formula & method & mean atomic volume [Å3/atom] & observed \\
\hline
marcasite-type OsSb2 & r²SCAN & 21.7 & volume = 20.95 Å³/atom (diffraction) \\